Calculated properties

1. chalcopyrite AGSe, +0.8% [110] uniaxial strain: evGW0@r²SCAN theoretical minimum direct energy gap 1.374 eV; vs expt.: unstrained AgGaSe2 (chalcopyrite, I-42d): band gap = 1.8 eV (298 K)
2. monoclinic Cu2SiS3: HSEsol+SOC theoretical minimum direct energy gap 2.566 eV; vs expt.: band gap = 2.56 eV (powder)
3. monoclinic CsI2 (No. 12): evGW0@r²SCAN theoretical minimum direct energy gap 3.498 eV
4. orthorhombic Ga5As4P (No. 44): HSE06 theoretical minimum direct energy gap 1.628 eV; vs expt.: GaP0.2As0.8 (alloy, F-43m): band gap = 1.65 eV (300 K, direct, electroreflectance)
5. geversite (platinum diantimonide), (001) in-plane biaxial strain of -2.25%, no out-of-plane cell relaxation: LAK (remark: doubtful: the gap is so narrow that the bands may be crossed or inverted) theoretical minimum direct energy gap 0.270 eV; vs expt.: unstrained PtSb2 (Pa-3): smallest direct gap = 0.4 eV
6. Sr4CdO5 (I4/mmm): r²SCAN0+SOC theoretical minimum direct energy gap 4.372 eV
7. monoclinic YAgSn2S4 (No. 10), +2% [001] uniaxial strain: PBEsol theoretical minimum direct energy gap 0.724 eV
8. rhombohedral BaPdH6 (No. 166): HSE06 theoretical minimum direct energy gap 3.390 eV
9. trigonal Sn3S2Se4 (No. 164), (0001) plane strained biaxially by +1.5%: HSE12s theoretical minimum direct energy gap 1.825 eV
10. tetragonal Ca2AgGaTe4 (No. 121): HSE06 theoretical minimum direct energy gap 2.191 eV
11. LiF (I4/mmm): HISS theoretical minimum direct energy gap 10.57 eV; vs expt.: LiF (Fm-3m): band gap = 13.6 eV (direct)
12. Na2CN2 (C2/m): r²SCAN0 theoretical minimum direct energy gap 5.797 eV